With r²SCAN+U+rVV10, we obtain for trigonal MnAs2O6 (P-31m) a crystallographic density Dx of 5.35 g/cm³ and an energy above the convex hull of competing phases of -78 meV/atom.
With DFT (r2SCAN), we obtain for cubic KPd3 (Pm-3m) a volume per atom of 18.0 Å³ per atom.
With DFT (r2SCAN), we obtain for hexagonal Nb2Pb15Se3 (P-6m2) a volume per atom of 28.6 Å³ per atom.
With hybrid DFT (HSE06), we obtain for rhombohedral CsIBr2 (cesium dibromoiodide) (R-3m) a calculated band gap Eg of 2.79 eV.
Experimentally, AgAsS2 (R-3) has a volume of 21.44 Å³/atom (diffraction). Calculations on monoclinic AgAsS2 (Cc) with DFT (PBE) yield a volume per atom of 23.6 Å³ per atom.
Calculations on tetragonal Hf2Ru2Rh4B (I4/mmm) with DFT (r2SCAN) yield a crystallographic density Dx of 12.80 g/cm³, a crystal binding energy relative to isolated atoms of 6.68 eV per atom and a DOS at the Fermi level of 0.48 per eV per atom.
Calculations on Sc6ZrGe (P-6m2) with DFT (r2SCAN) yield a largest atomic magnetic moment of 0.36 Bohr magnetons, a net magnetization of 0.17 T, an abs(P(EF)) of 8 % and an energy gain of the FM state over the most stable alternative spin configuration of 29 meV per magnetic atom.
With hybrid DFT (HSE06), we obtain for rhombohedral LiCaF3 (R3c) a calculated minimum direct band gap of 9.67 eV.
With DFT (r2SCAN), we obtain for triclinic Lu2NbO5(OH) (P-1) a volume per atom of 11.2 Å³ per atom.
Calculations on cubic DyRh2In (Fm-3m) with DFT (PBE) yield an E_form of -0.73 eV per atom.
With DFT (PBE), we obtain for monoclinic CsTl2LuF6 (Pc) a volume per atom of 22.4 Å³ per atom.
Calculations on orthorhombic Li2ReO4 (Cmce) with DFT (r2SCAN) yield a maximum altermagnetic spin splitting of 0.02 eV, an average altermagnetic spin splitting of 0.006 eV and an energy of the lowest non-altermagnetic order relative to the lowest altermagnetic order of 0.0 meV per magnetic atom.
With hybrid DFT (HSE06), we obtain for trigonal CsRbGeF6 (P312) a calculated minimum direct band gap of 7.97 eV, a crystallographic density Dx of 3.29 g/cm³ and an energy above the convex hull of competing phases of 44 meV/atom.
Calculations on monoclinic CaCoF5 (C2/c) with r²SCAN+U yield a net magnetization of 0.00 Bohr magnetons per atom.
With r²SCAN+U, we obtain for tetragonal LiMnWF6 (P-421m) a net magnetization of 0.00 Bohr magnetons per atom.
Calculations on Eu2Pd5AuH (Pmmm) with DFT (r2SCAN) yield a largest atomic magnetic moment of 6.58 Bohr magnetons, a net magnetization of 1.05 T, an abs(P(EF)) of 86 % and an energy gain of the FM state over the most stable alternative spin configuration of 7 meV per magnetic atom.
With r²SCAN+U, we obtain for monoclinic BaFeO2 (C2/c) (remark: the magnetic order is undecided) a largest atomic magnetic moment of 3.27 Bohr magnetons, a net magnetization of 0.23 T and an energy gain of the FM state over the most stable alternative spin configuration of -46 meV per magnetic atom.
With r²SCANh, we obtain for Ba2CuOsO6 (I4/mmm) a net magnetization of 0.00 Bohr magnetons per atom.
Calculations on Cs2MnI6 (Fm-3m) with r²SCAN+U+rVV10 yield an E_form of -1.05 eV per atom.
With r²SCAN+rVV10, we obtain for Be3O2F2 (Cmc21) an E_form of -3.21 eV per atom.
With DFT (r2SCAN), we obtain for trigonal RbVWBr6 (P3m1) a volume per atom of 34.0 Å³ per atom.
With an optimally tuned hybrid with spin-orbit coupling, we obtain for rhombohedral RbZnP3O9 (R3) a calculated band gap Eg of 9.01 eV.
With DFT (r2SCAN), we obtain for orthorhombic Cr2S2Cl (Pnma) a crystallographic density Dx of 3.55 g/cm³, an energy above the convex hull of competing phases of 39 meV/atom and a crystal binding energy relative to isolated atoms of 3.93 eV per atom.
With r²SCAN+rVV10, we obtain for orthorhombic ThRuSe3 (Pnma) a G of 46 GPa and an elastic modulus of 121 GPa.
Calculations on monoclinic Na3Ba2V2Se8 (P2) with DFT (r2SCAN) yield a volume per atom of 28.2 Å³ per atom.
Calculations on KMnCr2Te3 (Pm) with DFT (PBE) yield a calculated minimum direct band gap of 0.12 eV.
In experiments on Cd(OH)2 (P-3m1), the density is 4.8 g/cm³ (298 K). With r²SCAN+D4, we obtain for brucite-type cadmium hydroxide a crystallographic density Dx of 4.97 g/cm³ and an energy above the convex hull of competing phases of -24 meV/atom.
With DFT (r2SCAN), we obtain for tetragonal GaZrTe (P4/nmm) a net magnetization of 0.00 Bohr magnetons per atom.
With DFT (r2SCAN), we obtain for monoclinic PdSnF8 (C2/m) a net magnetization of 0.00 Bohr magnetons per atom.
With hybrid DFT (HSE06), we obtain for trigonal SrTa2O6 (strontium metatantalate) (P-31m) a net magnetization of 0.00 Bohr magnetons per atom.
With DFT (r2SCAN), we obtain for RhBC3N3 (Imma) (no spin) an E_form of 0.05 eV per atom.
With r²SCAN+U, we obtain for Na2MoF6 (P42/mnm) a volume per atom of 14.1 Å³ per atom.